Calculated properties

When AlB2N3 in P63/m is calculated with rVV10, the harmonic mean of the directional hole effective masses is 1.253 m_e.

When monoclinic Cd2SnGeP2Bi2 in C2, #5 is calculated with PBEsol, the compression modulus is 48 GPa.

When triclinic RbSeO4F in P-1, #2 (at the lattice parameters of RbSO4F) is calculated with PBEsol (remark: doubtful), the harmonic mean of the directional hole effective masses is 5.613 m_e.

When VPO5 in P42/mbc (-1% uniaxial strain along [001]) is calculated with WC, the m_e* is 2.52 m_e.

When rhombohedral LuBiC3N6 in R3, #146 is calculated with WC (remark: doubtful: it includes the strain energy of another functional's geometry), the formation enthalpy is -0.25 eV per atom.

In experiments on Ta2O5 (Amm2), the band gap is 4.0 eV (powder, diffuse reflectance). We ran evGW0@r2SCAN on B-Ta2O5 and found that its calculated lowest direct band-gap energy E_dir is 5.117 eV.

When trigonal Ti2Co3Zn in P-3m1, #164 is calculated with PBEsol, the density of states N(E) averaged over approximately E_F ± 0.4 eV is 0.790 states/eV per atom.

We ran PBEsol on rhombohedral CrRh in R-3m, #166 (remark: not the ground state; doubtful) and found that its density of states N(E) averaged over approximately E_F ± 0.2 eV is 1.198 states/eV per atom, its Fermi-surface average of v_F is 4.071 10⁵ m/s, its Voigt–Reuss–Hill shear modulus is 147.4 GPa, its VRH-averaged elastic modulus E is 377.7 GPa, its ΔE (vs. Pmma phase) is 138.2 meV atom⁻¹ and its Voigt-Reuss-Hill Poisson ratio ν_VRH is 0.281.

When cubic ScCd2Zn in Fm-3m, #225 is calculated with mBEEF, the formation enthalpy is -0.21 eV per atom.

When trigonal NiCuAl4 in P3m1, #156 ((10-10) biaxial strain, ε = -3%) is calculated with r2SCAN, the c-axis length is 12.04 Å, the calculated density is 4.773 g/cc, the average nearest-neighbor distance ⟨d_NN⟩ is 2.494 Å, the shortest Ni–X distance (X in the first shell) is 2.411 Å, the largest Ni–ligand distance in the first coordination shell is 2.814 Å and the relative change in the (10-10) interplanar spacing is 2.843 %.

When triclinic Sn4SeS3 in P-1, #2 is calculated with PET-MAD-S 1.6 (machine-learned potential) (remark: doubtful: it includes the strain energy of another functional's geometry), the formation enthalpy is -0.48 eV per atom.

We ran r2SCAN on CO2 in Cmce (at 2 GPa) and found that its harmonic mean of the directional hole effective masses is 2.330 m_e.

We ran HSE12 on tetragonal MnW3Co8 in P-4m2, #115 (at the lattice parameters of NbW3Co8) and found that its calculated E_gap is 0.00 eV.

We ran PBEsol on alpha′-Ag3In and found that its single-crystal elastic constant C44 is 45.88 GPa, its Voigt-Reuss-Hill Poisson ratio ν_VRH is 0.380, its v_L (polycrystal) is 3.686 km s⁻¹, its speed of sound (shear waves, polycrystal) is 1.620 km s⁻¹ and its Debye temperature derived from elastic moduli is 208.8 K.

When unstrained Cu2ZnSiS4 (Pmn21) is measured, the volume is 18.26 Å³/atom (296 K, diffraction). We ran PET-OMat-S (machine-learned potential) on wurtz-kesterite Cu2ZnSiS4 (uniaxial [100] strain of -0.5%) and found that its V/N is 18.3 Å³ per atom.

We ran sX-LDA on orthorhombic Ga4PAsSb2 in Amm2, #38 (at 0.5 GPa) and found that its calculated lowest direct band-gap energy E_dir is 0.378 eV and its optical transition energy (median) is 3.830 eV.

When rhombohedral As2S3 in R-3c, #167 is calculated with r2SCAN (remark: doubtful: it relaxed to a cell whose proportions differ from the given one's by over 8%), the single-crystal elastic constant C11 is 3.14 GPa, the single-crystal elastic constant C12 is 10.07 GPa, the single-crystal elastic constant C13 is 6.12 GPa, the single-crystal elastic constant C33 is 12.51 GPa and the single-crystal elastic constant C44 is 6.92 GPa.

When orthorhombic W3Mo5 in Imm2, #44 is calculated with HSE06, the density of states N(E) averaged over approximately E_F ± 0.2 eV is 0.403 states/eV per atom.

We ran LDA on hexagonal Zr3Rh2PdAl3 in P-62m, #189 and found that its density of states N(E) averaged over approximately E_F ± 0.2 eV is 0.502 states/eV per atom.

In experiments on unstrained NaZn4As3 (R-3m), the volume is 20.61 Å³/atom (200 K, diffraction). We ran r2SCAN on NaZn4As3 in R-3m (+0.8% uniaxial strain along [11-20]) and found that its V/N is 20.3 Å³ per atom.

We ran r2SCAN+D3(BJ) on trigonal SnPt2S3Se3 in P3m1, #156 and found that its m_e* is 0.54 m_e.

Measurements on unstrained Cu2GeSe3 (Imm2) find a band gap of 0.8 eV. When orthorhombic Cu2GeSe3 in Cmc21, #36 ((010) biaxial strain, ε = -0.5%) is calculated with N12-SX, the calculated E_gap is 0.91 eV.

We ran LDA on Na4CuP2 in R-3m and found that its density of states N(E) averaged over approximately E_F ± 0.2 eV is 0.491 states/eV per atom.

We ran PBEsol on PdAu2Fe4 in Cmmm and found that its formation enthalpy is 0.12 eV per atom.

We ran rVV10 on Pb3GeSe4 in C2/m and found that its V/N is 31.0 Å³ per atom.

We ran BEEF-vdW on orthorhombic Ti2Cu3Al in Cmmm, #65 and found that its density of states N(E) averaged over approximately E_F ± 0.2 eV is 0.722 states/eV per atom, its spin polarization P close to the Fermi level is 8.27 % and its maximum spin magnetic moment on a single atom is 0.548 Bohr magnetons.

We ran PET-OMAD-S (machine-learned potential) on monoclinic TaMoRu2Ni2Si6 in Cm, #8 (uniaxial [001] strain of +2%) and found that its energy difference ΔE with respect to the unstrained lattice is 1.977 meV atom⁻¹ and its σ (uniaxial, tension positive) is 2.193 GPa.

We ran PBEsol on orthorhombic ZrMoCrN3 in Imm2, #44 and found that its cell parameter a is 2.890 Å, its cell parameter along the b axis is 3.616 Å, its c-axis length is 11.57 Å, its calculated density is 7.720 g/cc and its average nearest-neighbor distance ⟨d_NN⟩ is 1.948 Å.

We ran PBEsol on tetragonal CsKCa2Bi2 in P4mm, #99 and found that its frequency of the lowest Γ-point optical mode (negative values denote imaginary frequencies) is 43.85 1/cm, its absorption edge at α = 10 μm⁻¹ is 1.843 eV, its R at 589 nm is 37.12 %, its n at 589 nm is 3.903, its optical extinction coefficient at a wavelength of 589 nm is 0.890 and its n at 193 nm is 0.850.

We ran PET-OMAD-S (machine-learned potential) on Hg8SeTe7 in Pmm2 and found that its V/N is 33.9 Å³ per atom.

In the lab, Cu2ZnGeS4 (I-4) shows a refractive index of 2.65 (at 886 nm, variable-angle spectroscopic ellipsometry). When stannite Cu2ZnGeS4 is calculated with HSE06, the absorption edge at α = 10 μm⁻¹ is 2.541 eV, the R at 589 nm is 24.67 %, the n at 589 nm is 2.962, the optical extinction coefficient at a wavelength of 589 nm is 0.176, the n at 193 nm is 2.618 and the optical extinction coefficient at a wavelength of 193 nm is 1.436.

When triclinic HfTi3CN2 in P1, #1 is calculated with r2SCAN, the density of states N(E) averaged over approximately E_F ± 0.4 eV is 0.338 states/eV per atom.